Calculated properties

Calculations on orthorhombic CdScCsS₃ [#63] with DFT (PBEsol) (remark: doubtful) yield a conduction-band effective mass of 1.50 m0.
With PBEsol+DMFT, we obtain for cubic CoCr₃ [#223] a largest paramagnetic-state d-shell local moment at long times of 0.362 μ_B, an instantaneous d-shell moment (maximum over sites) of 2.012 μ_B and an effective mass enhancement of 1.486.
When HgTe (F-43m) is measured, the Poisson's ratio is 0.344 (isotropic average of measured elastic constants) and the longitudinal speed of sound is 2.76 km/s (298 K). When HgTe (zincblende, F-43m) is measured, the Debye temperature is 148 K (calorimetric, low-temperature limit). With DFT (PBEsol), we obtain for wurtzite mercury telluride [#186] a c44 of 11.45 GPa, a ν_H of 0.351, an aggregate compressional wave velocity V_P of 2.756 km s⁻¹, a transverse wave speed c_T in a polycrystalline solid of 1.319 km s⁻¹ and a Θ_D (elastic) of 135.5 K.
With DFT-LDA, we obtain for tetragonal ZnCo₄Fe₂Si [#123] (1/1 superlattice) a MAE density (easy axis if positive) of -0.038 MJ/m³, an orbital magnetic moment μ_L of the most magnetic species of 0.051 μ_B, a ν_H of 0.317, an aggregate compressional wave velocity V_P of 6.617 km s⁻¹, a transverse wave speed c_T in a polycrystalline solid of 3.425 km s⁻¹ and a Θ_D (elastic) of 521.6 K.
Calculations on Pd2AlGa [P4/mmm] (2 + 2 superlattice) with DFT (PBEsol) yield a volume of 14 Å³ per atom.
With r2SCAN meta-GGA, we obtain for cubic ZnY₃N [#221] a D_calc of 5.314 g cm⁻³, an average nearest-neighbor distance of 2.580 Å, a length of lattice vector a of 4.765 Å and an average nearest-neighbor distance around Y (CN = 2) of 2.382 Å.
Calculations on orthorhombic Ga₃In₃P₄As₂ [#21] (1/1 superlattice) with HSE06 hybrid DFT yield an E_form of -0.4 eV per atom.
With DFT (PBEsol), we obtain for tetragonal GaPdLaN [#129] a DOS within ~0.4 eV of E_F of 0.339 states/eV per atom.